DFT results

cubic perovskite strontium ferrate(IV) [#221], Al_Fe, on 1 of 8 sublattice sites by r2SCAN+rVV10 (remark: doubtful) => substitution energy -3.35 eV
RhPd₂In₆ [#164], (112̄0) surface plane, slab thickness = 6.7 Å by HSE06 hybrid DFT (remark: doubtful: it includes the strain energy of another functional's geometry) => surface energy 0.91 J/m2
FeW₃ [#225] by rVV10 => net moment 0.44 μB/atom
lithium hexafluorozirconate (Li₂ZrF₆) [#162] by PET-MAD-S 1.6 (machine-learned potential) => volume 11.0 Å³/atom; vs experiment: volume = 11.12 Å³/atom (diffraction)